First-principles data

Zn2GeTe4 [I-42m], (101) surface, 5.3 Å film | HSEsol | calculated smallest direct gap: 2.149 eV
trigonal cesium hexachlorostannate (Cs₂SnCl₆) [#164], (101̄0) surface, 12.5 Å thin film | vdW-DF2 | calculated smallest direct gap: 2.760 eV; vs observed: bulk Cs2SnCl6 (Fm-3m): optical gap 4.53 eV (powder, diffuse reflectance)
tetragonal Sr₂AlBiO₆ [#87], (100) surface, 5.6 Å thin film | HISS | calculated smallest direct gap: 3.299 eV
monoclinic Sb₆Se₂Te₇ [#8] | HSEsol | calculated smallest direct gap: 0.353 eV | hole mass (harmonic mean over directions): 0.131 m_e
orthorhombic In₂SnO₅ [#63] | HSE12 | calculated smallest direct gap: 3.559 eV
tetragonal Tl₄InBr₅ [#87], (110) surface, 7.3 Å thin film | HISS+SOC | calculated smallest direct gap: 2.929 eV
orthorhombic Ag₂SiS₃ [#36], (100) surface, 5.7 Å thin film | r2SCAN meta-GGA | calculated smallest direct gap: 2.781 eV
orthorhombic Hg₃SeTe₂ [#44], (010) surface, 6.8 Å thin film | HSE06 hybrid DFT | calculated smallest direct gap: 1.421 eV